Computed values

CaMgCo4 (space group F-43m, #216), uniaxially strained by -0.75% along [001] | r2SCAN+rVV10 | magnetization M 0.98 μB per atom
KCd2Mg2As3 (space group R-3m) | MACE-MPA-0 (machine-learned potential) | mean atomic volume 26.6 Å³ per atom
HI3 (space group P2_1/m, #11), at 3 gigapascals | PBEsol+D3 | calculated direct gap E_g,dir 0.251 eV
Sc4RuPd2Zn (space group R-3m) | MACE-MPA-0 (machine-learned potential) | heat of formation -0.71 eV per atom
Sc2GeO5 (space group C2/c), -2% uniaxial strain along [010] | r²SCAN | mean atomic volume 12.6 Å³ per atom [measured: unstrained Sc2GeO5 (C2/c): volume 12.69 Å³/atom (diffraction)]
FePtCu (space group Imm2, #44), ↑↑↓ | MS-PBEl | calculated VBM–CBM gap 0.00 eV
CaGe2O5 (space group P-1), +3% biaxial strain in the (010) plane | HSE | calculated VBM–CBM gap 4.10 eV
beta-Ca3N2 | r²SCAN | single-crystal elastic constant C33 122.6 GPa | single-crystal elastic constant C44 41.10 GPa | Poisson's ratio (Hill) 0.273 | speed of sound (longitudinal, polycrystalline) 6.989 km s⁻¹ | isotropic aggregate V_S 3.906 km s⁻¹ | Debye temperature derived from elastic moduli 491.7 K
IrMn7 (space group Fm-3m, #225) | GGA-PBEsol (remark: doubtful) | spin polarization near the Fermi level 6.49 %
V4Nb2MoWSe16 (space group Amm2, #38) | HSE (remark: doubtful: it includes the strain energy of another functional's geometry) | heat of formation -0.82 eV per atom
Sn4As3P (space group Pm-3m) | PET-OMat-S (machine-learned potential) | mean atomic volume 23.8 Å³ per atom
RbTiBr3 (space group P63/mmc) | PET-OMat-S (machine-learned potential) | heat of formation -1.49 eV per atom
MnPdNi5 (space group Imm2, #44) | r²SCAN | mean density of states in a window of roughly ±0.2 eV centred on E_F 0.858 states/eV per atom | spin polarization near the Fermi level -67.19 % | largest atomic spin magnetic moment 3.735 Bohr magnetons
FeCoAl2 (space group P4/mmm, #123), P4/mmm ordered phase, 33% dissimilar pairs | GGA-PBEsol | magnetization M 0.14 μB per atom
Mn8C (space group Fm-3m) | GGA-PBEsol (remark: doubtful) | mean atomic volume 10.2 Å³ per atom
Mn5Pt4Au (space group P4/mmm, #123) | GGA-PBEsol (remark: not the ground state) | mean atomic volume 14.6 Å³ per atom